First-principles data

HfZr2N (#36)
functional: r²SCAN
atomic volume: 17.9 A^3/atom

AgZn2BO4 (#82)
functional: r²SCAN
atomic volume: 10.6 A^3/atom

Li3GdI3Br3 (#146)
functional: r2SCAN+rVV10
atomic volume: 29.1 A^3/atom

PdAu7 (#225)
functional: r²SCAN
atomic volume: 17.2 A^3/atom

Ba5Sb2O2 (#12)
functional: r²SCAN
atomic volume: 39.9 A^3/atom

B20 cobalt monosilicide
functional: r2SCAN+rVV10
atomic volume: 10.5 A^3/atom

YPd2P2 (#139)
functional: LDA
atomic volume: 15.7 A^3/atom

Ca6Mg2O (#225)
functional: r2SCAN+rVV10
atomic volume: 29.6 A^3/atom

Li3La4Bi8 (#115)
functional: r2SCAN+rVV10
atomic volume: 29.0 A^3/atom

o-MoRuP
functional: r2SCAN+rVV10
atomic volume: 13.4 A^3/atom

η-carbide Nb3Cr3C
functional: r²SCAN
atomic volume: 13.6 A^3/atom

Sr3B2S6 (C2/c)
functional: r2SCAN+rVV10
atomic volume: 23.0 A^3/atom
measured: volume = 23.05 Å³/atom (diffraction)

TiZn3Ga3 (#166)
functional: r²SCAN
atomic volume: 16.5 A^3/atom

Nb7Rh (#166)
functional: r²SCAN
atomic volume: 17.4 A^3/atom

Cu2HgGeSe3S (#8)
functional: r²SCAN
atomic volume: 22.4 A^3/atom

Ca8In15SbO32 (#166), spin polarization neglected
functional: r2SCANh
atomic volume: 14.3 A^3/atom

ZrNiAl (#189)
functional: r²SCAN
atomic volume: 15.8 A^3/atom

TiZn2Ge (#123)
functional: GGA-PBEsol
atomic volume: 14.4 A^3/atom

BaZn2Si2O7 (#63)
functional: r²SCAN
atomic volume: 14.0 A^3/atom
measured: BaZn2Si2O7 (Cmc21): volume = 13.93 Å³/atom (diffraction)

Sr6Ru3O14 (#143)
functional: r²SCAN
atomic volume: 15.5 A^3/atom

Ag24OS7F8 (#146)
functional: r²SCAN
atomic volume: 17.7 A^3/atom

Sr2Pt6Al (C2/m)
functional: r2SCAN+rVV10
atomic volume: 18.8 A^3/atom

ThGaGe (#109), spin polarization neglected
functional: r²SCAN
atomic volume: 22.4 A^3/atom

Lu24Cu7WO48 (P1)
functional: r2SCAN+U
atomic volume: 12.3 A^3/atom

Ca6HfO8 (#225)
functional: r2SCAN0
atomic volume: 14.3 A^3/atom

CrVSe3 (#148)
functional: r2SCAN+rVV10
atomic volume: 19.8 A^3/atom

Fe3Al2Si3 (P-1)
functional: r2SCANh
atomic volume: 11.8 A^3/atom
measured: volume = 12.54 Å³/atom (293 K, diffraction)

stannite-type copper cadmium tin selenide
functional: r²SCAN
atomic volume: 24.6 A^3/atom
measured: volume = 24.26 Å³/atom (diffraction)

Ir2BeGa (Fm-3m)
functional: r²SCAN
atomic volume: 12.4 A^3/atom

CeCu4Al2 (#62)
functional: r²SCAN
atomic volume: 15.4 A^3/atom

Bi2O2(TeO3) (#39)
functional: r2SCAN+D4
atomic volume: 16.4 A^3/atom
measured: volume = 16.48 Å³/atom (diffraction)

PbMo6S8 (R-3)
functional: r²SCAN
atomic volume: 19.3 A^3/atom
measured: volume = 18.63 Å³/atom (diffraction)